Computed values

When ordered Hf₀.₅Ti₀.₅O₂ (Pmmm) (uniaxially strained by -1.5% along [010]) is calculated with r²SCAN, the calculated lowest direct bandgap is 2.297 eV.

We ran r²SCAN on TiNbN₂ (P4/mmm) (remark: doubtful: it includes the strain energy of another functional's geometry) and found that its formation energy per atom is -1.45 eV/atom.

We ran RPBE+D3 on silicon carbide (P6̄m2) and found that its calculated energy band gap is 0.00 eV. Measurements on SiC (α, P63mc) find a band gap of 3.1 eV (0 K).

We ran r²SCAN on nickel(II) selenide (F4̄3m) and found that its calculated energy band gap is 0.00 eV.

We ran GGA-PBEsol on wurtzite InP (P63mc) and found that its bulk elastic modulus is 68 GPa. Measurements on InP (F-43m) find a bulk modulus of 71 GPa (from measured elastic constants).

We ran GGA-PBE on ordered PtGe₀.₂₅Si₀.₇₅ (Pm) and found that its volume per atom is 15.8 Å3/atom.

We ran AM05 on Heusler Co₂MnSi (shear strain of +6.75% between the [110] and [001] directions) and found that its DOS near EF (about ±0.2 eV) is 0.326 states/eV per atom, its average vF is 4.818 10⁵ m/s, its spin polarization near EF is 83.77 %, its maximum spin magnetic moment on a single atom is 2.959 Bohr magnetons, its strain-induced change in total energy is 25.82 meV per atom and its tangential stress is 11.42 GPa. Measurements on unstrained Co2MnSi (Heusler, Fm-3m) find an ordered moment of 3.57 μB (for Mn).

When KLaZr2O6 (Pmm2) is calculated with SevenNet-0 (machine-learned potential), the VRH shear modulus G is 58.17 GPa, the polycrystalline Young's modulus (Hill) is 151.4 GPa, the polycrystalline Poisson's ratio ν (Hill average) is 0.301, the isotropic aggregate VP is 6.315 km s⁻¹, the speed of sound (shear waves, polycrystal) is 3.369 km s⁻¹ and the θD from elastic constants is 456.5 K.

When RbLiNb₂O₆ (R3) is calculated with r²SCAN, the hole effective mass (harmonic mean over directions) is 3.157 m_0.

We ran GGA-PBEsol on HfCr3N4 (Cmmm) (on the lattice of HfTi3N4) and found that its magnetic moment is 1.03 Bohr magnetons per atom.

When Ru₂Cu (Fm3̄m) (cell parameters taken from Al₂Cu) is calculated with PET-OMat-S (machine-learned potential), the C11 is 92.09 GPa, the C12 is 129.4 GPa and the C44 is -233.0 GPa.

We ran TPSS on SnGe₂O₆ (C2) and found that its lowest zone-center optical phonon frequency (negative if imaginary) is 103.7 1/cm.

When SnWS₄ (P2/m) is calculated with LDA, the DOS near EF (about ±0.2 eV) is 0.275 states/eV per atom.

When CoAgGe₂ (Pmn2₁) is calculated with GGA-PBE, the unit-cell parameter a is 2.973 angstrom, the b-axis length is 6.701 angstrom, the length of lattice vector c is 6.736 angstrom, the density is 7.721 g/cm³ and the mean nearest-neighbor separation is 2.450 angstrom.

When boron phosphide (Fmm2) is calculated with LDA, the volume per atom is 16.0 Å3/atom. Experimentally, BP (F-43m) has a volume of 11.68 Å³/atom (diffraction).

When K₂TaPO₆ (Fm3̄m) is calculated with LDA, the hole effective mass (harmonic mean over directions) is 1.310 m_0.

When B3NPAs (P3m1) is calculated with HSE, the calculated energy band gap is 0.80 eV.

We ran vdW-DF on CdCuAl₄O₈ (F4̄3m) (+1% (001) biaxial strain) and found that its DOS near EF (about ±0.4 eV) is 0.247 states/eV per atom, its spin polarization near EF is -71.45 % and its maximum spin magnetic moment on a single atom is 0.583 Bohr magnetons.

When ordered Ga₀.₅Al₀.₅N (Pmc2₁) (-3% [010] uniaxial strain, lateral dimensions fixed) is calculated with GGA-PBEsol, the hole effective mass (harmonic mean over directions) is 0.666 m_0, the strain-induced change in total energy is 11.22 meV per atom and the applied uniaxial stress (σ > 0 for tension) is -11.12 GPa.

When lithium hexachloroniobate (R3̄) is calculated with HSE, the calculated energy band gap is 3.10 eV.

When platinum digermanide (Cmce) (cell parameters taken from NiGe₂) is calculated with GGA-PBEsol, the DOS near EF (about ±0.4 eV) is 0.279 states/eV per atom.

When Tl₂Na₃Ag₃Se₄ (Cm) is calculated with MACE-MPA-0 (machine-learned potential), the volume per atom is 28.6 Å3/atom.

When BaPd₂Ge₂ (I4/mmm) (at p = 8 GPa) is calculated with r²SCAN, the unit-cell parameter a is 4.384 angstrom, the density is 8.306 g/cm³, the mean nearest-neighbor separation is 2.677 angstrom and the average distance from the Ba site to its 16 nearest neighbors is 3.387 angstrom.

We ran GGA-PBE on Ag2Cd (Immm) (-1.2% biaxial strain in the (001) plane) and found that its unit-cell parameter a is 3.011 angstrom, its b-axis length is 4.092 angstrom, its length of lattice vector c is 9.095 angstrom, its density is 9.725 g/cm³, its mean nearest-neighbor separation is 2.951 angstrom and its shortest Cd–neighbor distance in the first coordination shell is 2.965 angstrom.

We ran SCAN on Ca₂TiSnO₆ (P4/mmm) (remark: doubtful) and found that its average electron effective mass is 1.87 m_0.

We ran PET-MAD-S 1.6 (machine-learned potential) on ZrTiSiGe (Pmmm) (remark: without LO-TO splitting) and found that its ω_max(Γ) is 362 1/cm.

We ran LDA on molybdenum sulfide selenide (P6̄m2) and found that its calculated lowest direct bandgap is 1.422 eV.

We ran PET-OMat-S (machine-learned potential) on HfTa₂C₂Si (P3m1) and found that its volume per atom is 13.6 Å3/atom.

We ran GGA-PBEsol on PtPd₂NiGe₄ (Pm) and found that its DOS near EF (about ±0.2 eV) is 0.322 states/eV per atom.

When a sheet of zirconium diselenide is calculated with GGA-PBEsol, the EA is 5.20 eV.

When NbMoReWS₈ (Pmm2) (+2% (010) biaxial strain) is calculated with GFN1-xTB (tight binding) (remark: doubtful: it relaxed to a cell whose proportions differ from the given one's by over 8%), the DOS near EF (about ±0.4 eV) is 0.491 states/eV per atom and the average in-plane stress (tensile positive) is 2.745 GPa.

We ran PET-MAD-S 1.6 (machine-learned potential) on AlGa₅As₆ (P31m) and found that its volume per atom is 22.9 Å3/atom.